Within at 0 K, r2SCAN, behoite (BeO₂H₂) is found to have a max. clamped EO coefficient r_ij of 0.66 pm/V, a maximum clamped n³r/ε (ε along the applied field) of 0.53 pm/V and a constant-strain EO figure of merit n³r in the most favorable direction of 2.5 pm/V. Within linear response in PBEsol, Al₂Sr₃Ge₂ (Immm, #71) is found to have an electron-phonon coupling parameter λ_el-ph of 0.24. NaCl-type LaSb was studied in r2SCAN+rVV10, fully quasi-harmonic, where its fully quasi-harmonic mean linear thermal expansivity at room temperature computed with r2SCAN equals 9.8 ×10⁻⁶ K⁻¹. InZr (P4/mmm, #123) was studied in DFT-r2SCAN, where its mass per unit volume equals 7.80 g/cm^3, its ΔE vs. competing phases equals -34 meV/atom, its cohesive energy E_c equals 4.48 eV per atom and its density of states at the Fermi energy equals 0.58 per eV per atom. Within DFT-HSE06, SrSb₂O₆ (R32, #155) is found to have a calculated minimum direct band gap of 2.10 eV, a mass per unit volume of 6.01 g/cm^3 and a ΔE vs. competing phases of 213 meV/atom. MgSrF₄ (Cmc2₁, #36) was studied in r2SCAN, harmonic, where its softest optical mode frequency at the Γ point (r2SCAN, negative for an unstable mode) equals 61 cm^-1, its highest zone-centre mode frequency from r²SCAN, neglecting LO–TO splitting equals 518 cm^-1, its minimum r2SCAN phonon frequency at cell-doubling zone-boundary points (negative if imaginary) equals -16 cm^-1, its max. imag. phonon freq. (r2SCAN, listed as negative, 0 if none) equals -16 cm^-1 and its r²SCAN maximum phonon frequency ω_max equals 574 cm^-1. Within r2SCAN+rVV10, SrBa₂SbN (Cmcm, #63) is found to have a 1/ε_∞ − 1/ε_0 entering the cooling rate of 0.0786. PtCa₂SiI (R3m, #160) was studied in DFT-r2SCAN, where its cell volume per atom equals 26.2 Å³/atom. Within DFT-r2SCAN, Li₄Si (P3̄m1, #164) is found to have a magnetization M of 0.00 μB per atom. Within DFT-HSE06, Cs₂Te₂O₅ (Amm2, #38) is found to have a magnetization M of 0.00 μB per atom. Within DFT-HSE06, PbNaCsF₆ (F4̄3m, #216) is found to have a calculated E_gap of 5.71 eV. Co₂ScGe₂ (I4/mmm, #139) was studied in DFT-PBEsol, where its cell volume per atom equals 14.3 Å³/atom. Within scattering in proportion to the density of states in r2SCAN with spin-orbit coupling, ThLi₂P₂ (P3̄m1, #164) (temperature: 600, doping: 21) is found to have a Seebeck coefficient at 600 K and an electron concentration of 10²¹ cm⁻³ with a scattering rate proportional to the density of states of -78 uV/K and a Seebeck coefficient α with DOS-proportional scattering at a p-type doping level of 10²¹ cm⁻³ and 600 K of 99 uV/K. Within r2SCAN+rVV10, Na₂CsBP₂ (I4/mmm, #139) is found to have a calculated minimum direct band gap of 2.42 eV. Within DFT-HSE06, BeHg₂BiF₇ (P1, #1) is found to have a calculated minimum direct band gap of 4.15 eV, a calculated E_g^SOC of 3.86 eV, a mass per unit volume of 6.98 g/cm^3 and a ΔE vs. competing phases of 16 meV/atom. Experiment gives ZrO2 (P42/nmc) a static permittivity of 26 (tetragonal, ceramic, 298 K, at 100 kHz). ZrO2 (P42/nmc) was studied in DFT-r2SCAN, where its static dielectric constant ε_0 equals 55.3. Within r2SCAN+rVV10, InGeS (R-3m) is found to have a calculated Kane energy at the minimum direct band gap of 3.07 eV and a calculated blueshift of the optical absorption onset from the electronic band gap of 0.16 eV. MoSeS (P3̄m1, #164) (temperature: 300, bands: hse06, carriers: holes, doping: 19) was studied in phonons at Γ and the response to a field (r2SCAN+rVV10), where its total (electronic + ionic) dielectric constant passed to AMSET equals 12.6 and its effective polar phonon frequency in energy units equals 36 meV. Within r2SCAN+rVV10, averaged at 300 K, ordered Ta₀.₅Nb₀.₅S₃ (P1̄, #2) is found to have a direction-averaged hole mass of 1.85 mₑ. Cs2SnSb2 (Ibam) was studied in r2SCAN+rVV10, where its mass per unit volume equals 4.49 g/cm^3, its ΔE vs. competing phases equals -3 meV/atom and its cohesive energy E_c equals 2.65 eV per atom. ZnCsCl₃ (R3m, #160) was studied in DFT-HSE06, where its calculated minimum direct band gap equals 4.89 eV. WMo2Te6 (P-6m2) was studied in r2SCAN+D4, where its electron effective mass m* equals 0.89 mₑ. Measurements on ZnO (P63mc) find a density of 5.606 g/cm³ (bulk) and a cohesive energy of 728.18 kJ/mol (enthalpy of atomisation at 298.15 K). Within DFT-r2SCAN, h-BN-type ZnO (P63/mmc) is found to have a mass per unit volume of 5.97 g/cm^3, a ΔE vs. competing phases of 59 meV/atom and a cohesive energy E_c of 3.73 eV per atom. Within r2SCAN+D4, AlI₂Br (C2/m, #12) is found to have a magnetization M of 0.00 μB per atom. Within DFT-r2SCAN, AlB₃ (R3̄m, #166) is found to have an E_form of 0.05 eV per atom. ZrVO₇P (C2/m, #12) was studied in DFT-r2SCAN, where its electronic dielectric constant equals 3.06, its lowest optical phonon frequency equals -50 cm^-1, its highest phonon frequency at Γ with the non-analytical term correction equals 1190 cm^-1, its refractive index for light polarised along the slowest principal axis equals 1.76 and its largest principal value of Z*(Zr) equals 7.80 e. Within anisotropic Eliashberg theory in PBEsol, NaSrBe2Ge2 (P63/mmc) is found to have a superconducting critical temperature T_c (anisotropic Migdal–Eliashberg) of 2.1 K. CaSi₂H₄I₂ (Fmm2, #42) was studied in DFT-r2SCAN, where its m*_DOS,e equals 1.69 mₑ, its m*_e along the lightest axis equals 0.47 mₑ, its effective electron mass m_n* in the direction of largest mass equals 27.85 mₑ, its energy separation to the next conduction band at the CBM equals 0.22 eV, its valence-band DOS effective mass equals 1.55 mₑ and its effective hole mass m_h* along the direction of smallest mass equals 0.19 mₑ. Within r2SCAN+rVV10, Nb₂Zn₂Mg₂O₉ (P3̄c1, #165) is found to have a calculated E_gap of 3.21 eV. TlInBr2 (Pmma) was studied in DD-RSH-CAM with spin-orbit coupling, where its calculated E_gap equals 1.99 eV. When MoO2 (P21/c) is measured, the volume is 10.83 Å³/atom (diffraction). monoclinic MoO2 (P21/c) was studied in DFT-PBEsol, where its cell volume per atom equals 10.8 Å³/atom. CsIO₃ (R3m, #160) was studied in r2SCAN+rVV10, where its magnetization M equals 0.00 μB per atom.